First-principles data

Hartree-Fock run on AgVF6 (C2/m) finished: calculated band gap = 10.61 eV
LDA run on LiNbRhGa (F-43m) finished: mean electron mass = 0.25 electron masses
r2SCAN run on ZrTiNb2N2 (Pm) finished: volume = 13.7 Å³ per atom
r2SCAN run on BaSrMgMoO6 (F-43m), P = 5 GPa finished: volume = 12.4 Å³ per atom
r2SCAN run on Ca3InO (Pm-3m), at 6 GPa finished: density of states within about 0.2 eV of the Fermi level = 0.661 states/eV per atom, Drude plasma energy (mean over directions) = 3.816 eV, resistivity times mean free path, ρλ (mean over directions) = 15.52 10⁻¹⁶ Ω m²
HISS run on NaBTiO4 (I-4) finished: elastic constant C33 = 123.2 GPa, elastic constant C44 = 31.73 GPa, Poisson's ratio (Hill average) = 0.254, longitudinal speed of sound in a polycrystal = 6.591 km/s, transverse speed of sound in a polycrystal = 3.785 km/s, elastic Debye temperature = 538.9 K
r²SCANh run on SnSe2O6 (P21/c) finished: calculated smallest direct gap = 5.137 eV
optB86b-vdW run on Li2TlAsTe4 (I-42m) (remark: doubtful: it includes the strain energy of another functional's geometry) finished: energy of formation = -0.35 eV per atom
PET-OMat-S (machine-learned potential) run on W2Mo3 (R-3m) finished: volume = 15.9 Å³ per atom
MS1 run on As2OSeS (P1) (remark: doubtful: the cells may differ in a second way, such as a distortion that only some of them made, so their differences needn't come from the stated change) finished: calculated band gap = 2.03 eV
r2SCAN run on In2BC2 (I4/mmm) finished: calculated band gap = 0.00 eV
PBEsol run on K2BeGeCl6 (R3) finished: mean electron mass = 0.95 electron masses
AK13 run on NaBeP (P4/nmm) finished: mean electronic relative permittivity = 5.587, long-wavelength refractive index (mean over directions) = 2.364
PBEsol run on CaZnGe (P63/mmc), on the lattice of CaZnSi finished: resistivity times mean free path, ρλ (along c) = 59.95 10⁻¹⁶ Ω m²
optB86b-vdW run on CaMgBi (I4/mmm) finished: energy of formation = -0.65 eV per atom
PBEsol run on Rb2Ga2SeTe3 (C2) finished: lowest optical phonon at the zone centre (negative if imaginary) = 28.79 cm⁻¹, mean electronic relative permittivity = 6.555, long-wavelength refractive index (mean over directions) = 2.560
PBEsol+D3(BJ) run on SbS2 (C2/m) (remark: doubtful: it includes the strain energy of another functional's geometry) finished: energy of formation = -0.35 eV per atom
PET-MAD-S 1.6+D3(BJ) (machine-learned potential) run on HfO2 (P42/nmc) finished: volume = 11.0 Å³ per atom [expt.: HfO2 (P21/c): volume = 11.53 Å³/atom (diffraction)]
evGW0@r²SCAN run on Ba2Sr2P2O (I4/mmm), under biaxial strain of +2% in the (001) plane, other dimensions fixed finished: calculated band gap = 1.54 eV
r2SCAN run on LaYGa2 (Amm2) finished: resistivity at 300 K = 88.2 μΩ cm
HSE06+BSE run on MgZnS2 (P3m1), P = 8 GPa finished: refractive index at 589 nm with excitons = 2.402
HSE06 run on Ti3Ni (Pm-3n) finished: density of states within about 0.2 eV of the Fermi level = 0.839 states/eV per atom
HSEsol run on Cd3As2O8 (P-1) finished: transverse speed of sound in a polycrystal = 1.960 km/s, elastic Debye temperature = 271.5 K
HSE06 run on Ba2Pt (R-3m) finished: volume = 46.3 Å³ per atom
r²SCAN+rVV10 run on ScRh2Ni (P4/mmm), at the lattice parameters of ScRh2Pt finished: net moment = 0.31 μB per atom
PBEsol run on BaBiO2I (I4mm) finished: elastic Debye temperature = 205.8 K
SevenNet-l3i5 (machine-learned potential) run on KB2SbO6 (R-3) (remark: without LO-TO splitting) finished: top optical phonon = 1177 cm⁻¹
HSE06+D3(BJ) run on Sn5SiAs6 (Cm) finished: calculated smallest direct gap = 0.720 eV, hole mass (harmonic mean over directions) = 0.348 m_e
HSE06 run on Mg3ZnO4 (P-6m2), under biaxial strain of +1.5% in the (0001) plane, other dimensions fixed finished: calculated smallest direct gap = 4.277 eV
LDA run on Cs2SN2 (R-3m) finished: elastic Debye temperature = 190.1 K
AM05 run on In2Ga3NAs4 (R3m), (0001) in-plane biaxial strain of +2% finished: calculated band gap = 0.00 eV
optPBE-vdW run on AgZn4 (C2/m) finished: calculated band gap = 0.00 eV